Crystal	Symmetry	Functional	Volume [Å³ per atom]	experimental value
tetragonal LaOCl	P4/nmm, no. 129	PET-OMat-S+D3(BJ) (machine-learned potential)	19.2	volume = 19.47 Å³/atom (293 K, diffraction)
TiCa3CAs2	P-6m2, no. 187	GGA-PBEsol	22.3	-